First-principles data

When CaSrNH [R3m, no. 160] is calculated with r²SCAN-L, the volume is 17.7 Å³ per atom.
When cubic MnZrF6 [Fm-3m] is calculated with r2SCAN meta-GGA, the volume is 17.4 Å³ per atom.
We ran rVV10 on orpiment (As2S3) and found that its volume is 24.0 Å³ per atom. Experiment gives it a volume of 23.14 Å³/atom (diffraction).
When PdCuAs [P4/nmm, no. 129] is calculated with HISS, the volume is 14.8 Å³ per atom.
We ran r²SCAN+D3(BJ) on OsCa2O6 [P-3, no. 147] and found that its volume is 11.5 Å³ per atom.
When AlInSi2O7 [C2] is calculated with PET-OMAD-S (machine-learned potential), the volume is 10.7 Å³ per atom.
We ran r2SCAN meta-GGA on Al3PAs2 [P3m1, no. 156] (+1.6% biaxial strain in the (0001) plane) and found that its volume is 22.6 Å³ per atom.
We ran r2SCAN meta-GGA on SnGe4C [I-4m2, no. 119] (-0.75% biaxial strain in the (001) plane) and found that its volume is 20.4 Å³ per atom.